First-principles data

When SnPtSe₄ (P3m1) is calculated with PBE+D3(BJ), the theoretical VBM–CBM gap is 0.00 eV. We ran PBE0@PBE on ordered Si₁.₅Ge₁.₅N₄ (Pm) and found that its theoretical VBM–CBM gap is 5.54 eV. We ran GFN1-xTB (tight binding) on Mo₃VSe₈ (Pmm2) (+3% shear strain between [001] and [010]) (remark: doubtful: it relaxed to a cell whose proportions differ from the given one's by over 8%) and found that its theoretical VBM–CBM gap is 0.00 eV. When KMgScN2 (P-4m2) (+0.8% uniaxial strain along [001]) is calculated with PBEsol, the theoretical VBM–CBM gap is 1.52 eV. We ran PBE on ordered In₀.₈₇₅Al₀.₁₂₅P (P4̄2m) and found that its theoretical VBM–CBM gap is 0.73 eV. We ran HSE03 on Na₈Ti₃SnO₁₂ (C2) and found that its theoretical VBM–CBM gap is 4.42 eV. When ZrCl₄ (zirconium tetrachloride) (P2/c) is calculated with HSE06, the theoretical VBM–CBM gap is 4.86 eV. We ran WC on ordered NiS₀.₅Se₀.₅ (R3̄m) and found that its theoretical VBM–CBM gap is 0.00 eV. When PbZrN₂ (P3m1) (at 4.5 GPa) is calculated with LDA, the theoretical VBM–CBM gap is 0.35 eV. We ran PBEsol+U on InNa₃O₂ (Pmmm) and found that its theoretical VBM–CBM gap is 0.00 eV. When BP (boron phosphide) (P6̄m2) (started as P-6m2) is calculated with GFN1-xTB (tight binding), the theoretical VBM–CBM gap is 0.71 eV. As measured, BP (F-43m) has a band gap of 2.0 eV (298 K). We ran rev-vdW-DF2 on WMo3Se8 (P-6m2) (+1% uniaxial strain along [1-100], other dimensions held) and found that its theoretical VBM–CBM gap is 0.84 eV. When MoSTe (P3m1) (+2% biaxial strain in the (0001) plane, other dimensions held) is calculated with rVV10, the theoretical VBM–CBM gap is 0.00 eV. When B2 AlPt is calculated with PBEsol, the theoretical VBM–CBM gap is 0.00 eV. In the lab, AlPt (P213) shows a band gap of 0 eV (a metal, no gap). When ordered Ge₀.₅Si₀.₅O₂ (Cmmm) (on the lattice of HfSiO4) is calculated with GW (G0W0@PBE), the theoretical VBM–CBM gap is 2.32 eV. We ran HSE06@PBE on w-boron nitride (-3% biaxial strain in the (10-10) plane) and found that its theoretical VBM–CBM gap is 6.42 eV. In experiments on unstrained BN (hexagonal, P63/mmc), the band gap is 6.4 eV (approximate). When LuGaO3 (P63/mmc) (-1.2% uniaxial strain along [1-100]) is calculated with PBE0@PBE, the theoretical VBM–CBM gap is 5.24 eV. When VWSe₂Te₂ (P3m1) (on the lattice of NbWSe2Te2) is calculated with optB86b-vdW, the theoretical VBM–CBM gap is 0.00 eV. When WSiC2 (R3m) (+2.25% uniaxial strain along [0001]) is calculated with PBE+SOC, the theoretical VBM–CBM gap is 0.00 eV. When YAlTaNbO₈ (P2) is calculated with HSEsol, the theoretical VBM–CBM gap is 4.89 eV. We ran HSE06@PBE on ordered Sn₀.₇₅Ge₀.₂₅Se₂ (P2/m) (+1% uniaxial strain along [100]) (remark: doubtful: the step to a band edge, which was taken from another method's bands, may not hold here) and found that its theoretical VBM–CBM gap is 0.55 eV. We ran HSE06 on Ca3SiO (Pm-3m) and found that its theoretical VBM–CBM gap is 0.53 eV. When Ca3SiO (Pnma) is measured, the band gap is 0.87 eV (powder, diffuse reflectance). We ran rev-vdW-DF2 on AlB₂N₃ (Amm2) and found that its theoretical VBM–CBM gap is 2.45 eV. When Pt₂Cu₃Al₅ (P4/mmm) (-1.5% biaxial strain in the (001) plane) is calculated with PBE, the theoretical VBM–CBM gap is 0.00 eV.